We ran PET-MAD-S 1.6 (machine-learned potential) on In₄Al₂Sb₃As₃ (space group P-4m2, no. 115) (same cell size and shape as In₄Ga₂Sb₃As₃) and found that its elastic constant C44 is 34.64 GPa, its Poisson's ratio (Hill average) is 0.289, its longitudinal speed of sound in a polycrystal is 4.102 km/s, its transverse speed of sound in a polycrystal is 2.234 km/s and its elastic Debye temperature is 239.8 K.

When Sc3InO (space group Pm-3m) is calculated with LAK, the density of states within about 0.2 eV of the Fermi level is 0.726 states/eV per atom.

We ran DFT-PBEsol on V₃Al₂C₂N₃ (space group R3m, no. 160) (-3% (10-10) biaxial strain) and found that its density of states within about 0.2 eV of the Fermi level is 0.364 states/eV per atom, its energy relative to the unstrained cell is 33.33 meV/atom and its mean in-plane stress, positive in tension is -21.46 GPa.

As measured, MnS (Fm-3m) has a volume of 17.82 Å³/atom (diffraction). When MnS (space group Fm-3m) is calculated with DFT-r2SCAN (remark: not the ground state), the volume is 18 Å³ per atom.

We ran DFT-r2SCAN on Y₂HfO₅ (space group Cmcm, no. 63) (+2.4% biaxial strain in (001), no Poisson relaxation) and found that its calculated band gap is 4.5 eV.

When ScNbP2 (space group P4/mmm) is calculated with PET-OMAD-S (machine-learned potential), the elastic constant C44 is 32.38 GPa, the Poisson's ratio (Hill average) is 0.302, the longitudinal speed of sound in a polycrystal is 6.436 km/s, the transverse speed of sound in a polycrystal is 3.425 km/s and the elastic Debye temperature is 446.5 K.

When Mo₂TiSe₆ (space group P-31m, no. 162) is calculated with rev-vdW-DF2, the volume is 21 Å³ per atom.

We ran PBEsol+DMFT on SrCuTeO6 (space group P-31c) (+2.4% biaxial strain in the (0001) plane) and found that its largest lasting moment of a d shell in the paramagnet is 0.250 μB, its largest instantaneous moment of a d shell is 0.973 μB and its mass enhancement of the quasiparticles is 1.258.

We ran HSE12s+SOC on HfPt₂Se₅Te (space group P3m1, no. 156) (-1.5% (0001) biaxial strain) and found that its calculated band gap is 0.0 eV.

We ran DFT-r2SCAN on B2 scandium arsenide and found that its density of states within about 0.2 eV of the Fermi level is 0.597 states/eV per atom.

We ran rVV10 on CdSn₃O₄ (space group I4mm, no. 107) (remark: without LO-TO splitting) and found that its highest zone-center phonon is 510 cm⁻¹.

Experiment gives unstrained C18H10Cl2O2S2 (P-1) a volume of 11.20 Å³/atom (130 K, diffraction). We ran r2SCAN+D3(BJ) on C₁₈H₁₀Cl₂O₂S₂ (space group P-1, no. 2) (uniaxially strained by -2.4% along [100]) and found that its volume is 11 Å³ per atom.

When NbCu7 (space group Fm-3m) (-0.8% biaxial strain in the (001) plane) is calculated with SevenNet-0 (machine-learned potential), the volume is 13 Å³ per atom.

We ran rigid-ion Morse (force field) on Mg₄Zn₃O₇ (space group R-3m, no. 166) (pressurized to 2 GPa) and found that its volume is 9 Å³ per atom.

When MgNb₂S₄ (space group Pnnm, no. 58) is calculated with DFT-HSE06, the volume is 18 Å³ per atom.

When Ba₂ZnAl (space group Imm2, no. 44) (-2.25% biaxial strain in (100), no Poisson relaxation) is calculated with optB88-vdW, the mean in-plane stress, positive in tension is -1.653 GPa.